Simulation summary

With MACE-MPA-0 (machine-learned potential), we obtain for monoclinic LaLuCu2O5 (space group Cm) (+2.4% [010] uniaxial strain) an atomic volume of 13 A^3/atom.
Calculations on PbTe (space group P63/mmc) (-1% uniaxial strain along [0001]) with LDA yield an atomic volume of 33 A^3/atom. In the lab, unstrained PbTe (Fm-3m) shows a volume of 33.36 Å³/atom (120 K, diffraction).
With PET-OMAD-S (machine-learned potential), we obtain for orthorhombic Sc4In3Se (space group Cmmm) an atomic volume of 23 A^3/atom.
Calculations on trigonal Pd3TeSSe4 (space group P3m1) with r2SCAN+D3(BJ) yield an atomic volume of 20 A^3/atom.